Computed values

Task: estimate the PET-OMAD-S (machine-learned potential) result for Cs$_2$KInBr$_4$ (space group P2/m, #10).
Answer: bulk elastic modulus 16 GPa

Q: What does PET-OMAD-S (machine-learned potential) give for rocksalt yttrium monoselenide (space group Fm-3m, #225)?
A: The bulk elastic modulus is 77 GPa.
Experimentally, YSe (Fm-3m) has a bulk modulus of 82 GPa (powder, high-pressure energy-dispersive XRD).

Task: estimate the DFT-r2SCAN result for half-Heusler TiRhSb (space group F-43m, #216).
Answer: bulk elastic modulus 155 GPa

Q: What does DFT-HSE06 give for Ti$_3$GaC (space group Pm-3m, #221)?
A: The bulk elastic modulus is 173 GPa.

Q: What does DFT-PBEsol give for TaNi (space group P4/nmm, #129)?
A: The bulk elastic modulus is 230 GPa.

Task: estimate the PET-MAD-S 1.6 (machine-learned potential) result for Fr$_2$Ag$_5$AuS$_4$ (space group C2/m, #12) (remark: doubtful: it relaxed to a cell whose proportions differ from the given one's by over 8%).
Answer: bulk elastic modulus 13 GPa

Task: estimate the DFT-r2SCAN result for HfPtPd2 (space group P4/mmm).
Answer: bulk elastic modulus 217 GPa

Q: What does MACE-MPA-0 (machine-learned potential) give for CuGaAl (space group P4/nmm, #129)?
A: The bulk elastic modulus is 86 GPa.